cubic stannous oxide (No. 225) by vdW-DF-cx => average volume per atom 17 Å^3/atom [measured: SnO (P4/nmm): volume 17.48 Å³/atom (diffraction)]
antifluorite lithium sulphide, +2% (001) biaxial strain by PBEsol => average volume per atom 16 Å^3/atom [measured: unstrained Li2S (Fm-3m): volume 15.62 Å³/atom (diffraction)]
monoclinic ordered Mg0.375Zn0.625O (No. 6), [001] axis strained uniaxially by +2% by rigid-ion Morse (force field) => average volume per atom 12 Å^3/atom
orthorhombic WMo2Si6 (No. 21), +3% (010) biaxial strain by PET-OMat-S (machine-learned potential) => average volume per atom 14 Å^3/atom
monoclinic ordered Si0.5Ge0.5 (No. 8), [010] axis strained uniaxially by +0.8% by Tersoff (force field) => average volume per atom 21 Å^3/atom
rhombohedral ordered InAl0.5Ga0.5O3 (No. 146) by MACE-MPA-0 (machine-learned potential) => average volume per atom 11 Å^3/atom
cubic cuprous telluride (No. 225) by AM05 => average volume per atom 19 Å^3/atom
trigonal ordered Mg0.5Zn0.5S0.5Se0.5 (No. 156), +2% (0001) biaxial strain by r2SCAN => average volume per atom 23 Å^3/atom
tetragonal FeCoB2 (No. 119) by PBE => average volume per atom 8 Å^3/atom
orthorhombic HfSn2SiO8 (No. 47) by PBEsol => average volume per atom 11 Å^3/atom
orthorhombic CdHgZnTe3 (No. 44) by LDA => average volume per atom 32 Å^3/atom
rhombohedral TaCuAl10 (No. 148), [0001] axis strained uniaxially by +1% by PET-OMat-S (machine-learned potential) => average volume per atom 16 Å^3/atom
InGaSeTe2 (R3m) by LDA => average volume per atom 26 Å^3/atom
tetragonal CsMnSb (No. 129) by PBEsol => average volume per atom 32 Å^3/atom
alpha-elemental tin (No. 227) by r2SCAN => average volume per atom 35 Å^3/atom [measured: volume 34.19 Å³/atom (diffraction)]
orthorhombic ordered Sc0.8Al0.2N (No. 71) by PBEsol => average volume per atom 11 Å^3/atom